Simulation summary

PBEsol run on LiTlGe [P6_3mc] finished: density of electronic states g(E) within roughly 0.4 eV on either side of the Fermi level = 0.195 states/eV per atom
PBEsol run on α-quartz SiO2 [P3221], N substituting for O, 5.56% N (remark: doubtful) finished: maximum local spin moment = 0.506 Bohr magnetons
HSE06@PBE run on ε-molybdenum trioxide, 2D sheet, 1 layer finished: calculated lowest direct bandgap = 4.152 eV [experiment: MoO3 (orthorhombic alpha-MoO3, Pnma): smallest direct gap 3.2 eV (nanostructure, diffuse reflectance spectroscopy)]
PBEsol run on TaVSe8 [P422] (remark: doubtful: it includes the strain energy of another functional's geometry) finished: enthalpy of formation = -0.5 eV/atom